r2SCAN+SOC run on Ti5GeSi2 [Fmmm], neutral nitrogen interstitial (N_i), 32-atom supercell, elemental reference states (remark: doubtful: it includes the strain energy of another functional's geometry) finished: E_f = -1.27 eV
r2SCAN run on BaCu2O2 [I41/amd] finished: D_calc = 5.969 g/cm³, nearest-neighbor distance averaged over all atoms = 1.992 angstrom, unit cell dimension a = 5.726 angstrom, unit-cell edge length c = 10.06 angstrom, average distance between Cu and its 2 nearest neighbours = 1.834 angstrom [experimental value: a = 5.722, c = 10.064 Å (diffraction)]
r2SCAN+rVV10 run on ordered PtSe1.5Te0.5 [C2/m], indium at the platinum position (InPt) (next to 5 Se and 1 Te), 1/12 substitution finished: average DOS within approximately ±0.4 eV of the Fermi level = 0.197 states/eV per atom
PBEsol run on AuSnBi2 [P4/nmm], manganese at the bismuth position (MnBi) (5-fold site), 1/16 substitution finished: average DOS within approximately ±0.4 eV of the Fermi level = 0.567 states/eV per atom, spin polarization ratio near the Fermi energy = -4.21 %, cell spin magnetic moment = 3.514 μ_B, highest spin moment of any atom = 3.778 μ_B